Computed values

formula, symmetry, method, result, measured
Fe2(SeO3)3 (iron(III) selenite), #176, LAK, lattice constant a 7.939 Å; lattice constant c 7.410 Å, "a = 7.872, c = 7.326 Å (single crystal, single-crystal X-ray diffraction)"
YTe3 (yttrium tritelluride), #63, PBEsol, energy of formation -0.96 eV per atom, -